crystal; symmetry; case; method; remark; result; experimental value
TiVGe; Pnma; (100) surface, 6.6 Å thin film; DFT (r2SCAN); -; "average nearest-neighbour interatomic distance 2.532 angstrom; film thickness t from the outermost nuclear positions 5.322 angstrom; shortest interatomic distance 2.457 angstrom"; -
Sc6Sn2O; P-3m1; -; hybrid DFT (HSE06); -; mean density of states in a window of roughly ±0.2 eV centred on EF 0.828 states/eV per atom; -
Mg4PdZn2; -; film, in (0001) orientation,, approximately 7 Å thick, indexed in the unit cell of the ordered structure; DFT (r2SCAN); -; mean density of states in a window of roughly ±0.2 eV centred on EF 0.348 states/eV per atom; -
Ti2Fe3Pt4; C2/m; (001) surface, 7.7 Å film; DFT (r2SCAN); doubtful; γ_surf 2.2 J m⁻²; -
Pd13Ni2; P-1; neutral Pd-on-Ni antisite (PdNi), nickel-rich, 30 atoms/cell; r2SCAN+rVV10; doubtful: it includes the strain energy of another functional's geometry; formation energy E_f -0.1 eV; -
KLiSe; P4/nmm; -; vdW-DF2; -; calculated Eg 2.3 eV; -
Nb5Te; Cmmm; (010) surface, 20.6 Å thin film; DFT (PBEsol); -; γ_surf 2.9 J m⁻²; -
La3GaO; C2/m; -; DFT (r2SCAN); -; V/N 29 Å³ per atom; -
Hf7NbIn4; Cm; -; DFT (PBEsol); doubtful: it relaxed to a cell whose proportions differ from the given one's by over 8%; compression modulus 117 GPa; -
Pt2Pd4GeSi2; P1; neutral Ge-on-Si antisite (GeSi) (site 2 of 2), 27 atoms/cell; DFT (PBEsol); -; mean density of states in a window of roughly ±0.4 eV centred on EF 0.217 states/eV per atom; -
Ru4Rh3Co5; P3m1; Rh-site Pt (PtRh) (site 1 of 3), dopant: Pt, 16.7%; BEEF-vdW; doubtful; "mean density of states in a window of roughly ±0.4 eV centred on EF 1.189 states/eV per atom; spin polarization around the Fermi energy -8.08 %; total spin moment ms of the cell 14.58 μB; largest local magnetic moment (spin contribution) 1.838 μB"; -
AgCu2PS4; Pmn21; Ag-site Zr (ZrAg), 1/4 substitution; DFT (PBEsol); doubtful: the moment doesn't fit the electron count, so bands are partly filled on this k-mesh; "total spin moment ms of the cell 0.840 μB; largest local magnetic moment (spin contribution) 0.152 μB"; -
Zr2Pt9Sn; P4/mmm; Pt-site Ni (NiPt) (site 2 of 4), 1/18 substitution; BEEF-vdW; -; mean density of states in a window of roughly ±0.4 eV centred on EF 0.253 states/eV per atom; -
Ge11C; C2; -; DFT (LDA); doubtful: the gap is so narrow that the bands may be crossed or inverted; calculated Eg^dir 0.210 eV; -
Ti2GaN; P63/mmc; Ag substituting for Ti, 1 in 16; DFT (r2SCAN); -; mean density of states in a window of roughly ±0.4 eV centred on EF 0.389 states/eV per atom; -
MoNiCu; P-6m2; -; DFT (r2SCAN); -; E_f 0.1 eV per atom; -
TiTaW2; Imm2; (010) surface, 6.8 Å film; DFT (LDA); -; mean density of states in a window of roughly ±0.2 eV centred on EF 1.180 states/eV per atom; -
ordered Cd0.8Hg0.2S; Imm2; -; WC; -; lowest ω_opt(Γ) (< 0 if imaginary) 20.74 cm^-1; -
Li3CeSb2; P-3m1; Mg substituting for Li (7-fold site), 1 in 27; hybrid DFT (HSE06); doubtful; total spin moment ms of the cell 10 μB; -
Sc4RhPt2Zn; R-3m; (10-10) surface, 4.0 Å thin film; DFT (r2SCAN); -; work function φ 3.1 eV; -
Ni4CuAg2; Cmcm; -; MACE-MPA-0 (machine-learned potential); -; "polycrystalline shear wave velocity 2.490 km/s; Debye temperature from elastic wave velocities 352.1 K"; -
KAg3Te2; C2/m; (110) surface, 8.6 Å thin film; DFT (r2SCAN); -; "average nearest-neighbour interatomic distance 2.858 angstrom; film thickness t from the outermost nuclear positions 7.485 angstrom; shortest interatomic distance 2.619 angstrom"; -
IrN2; P21/c; Pt substituting for Ir, 1 in 12; r2SCAN+rVV10; -; "total spin moment ms of the cell 1 μB; largest local magnetic moment (spin contribution) 0.319 μB"; -
aluminium tetraoxycarbide; Cmc21; Al-site Ni (NiAl) (site 2 of 3), 1/24 substitution; DFT (r2SCAN); doubtful; calculated width of the largest electronic gap close to EF 1.864 eV; -
Ba3CaSn2O9; P-3m1; neutral missing Ba atom (VBa) (site 2 of 2), vs. pure elements, 30 atoms/cell; DFT (r2SCAN); -; formation energy E_f 10.4 eV; -
Cu4MnTe4; I-42m; Mn-site Re (ReMn), 1/4 substitution; sX-LDA; -; "total spin moment ms of the cell 12.79 μB; largest local magnetic moment (spin contribution) 4.603 μB"; -
MgFe6P4; P-6m2; -; MS2; -; mean density of states in a window of roughly ±0.4 eV centred on EF 0.651 states/eV per atom; -
Nb3B2; P4/mbm; Nb-site Lu (LuNb) (6-fold site), dopant: Lu, 8.33%; optB88-vdW; -; mean density of states in a window of roughly ±0.4 eV centred on EF 0.397 states/eV per atom; -
Ba2Cu2HfS5; C2/m; neutral missing Cu atom (VCu), 30 atoms/cell; DFT (r2SCAN); -; "calculated width of the largest electronic gap close to EF 0.564 eV; calculated energy gap between occupied and unoccupied states 0.000 eV"; -
RhPtSi; F-43m; neutral Pt-on-Rh antisite (PtRh), 48 atoms/cell; MS-PBEl; -; mean density of states in a window of roughly ±0.4 eV centred on EF 0.286 states/eV per atom; -
bcc columbium; -; -; r2SCAN-L; -; V/N 18 Å³ per atom; volume = 17.98 Å³/atom (diffraction)
Y2RhSn; P21/m; (100) surface, 11.6 Å thin film; r2SCAN+D3(BJ); -; γ_surf 1.3 J m⁻²; -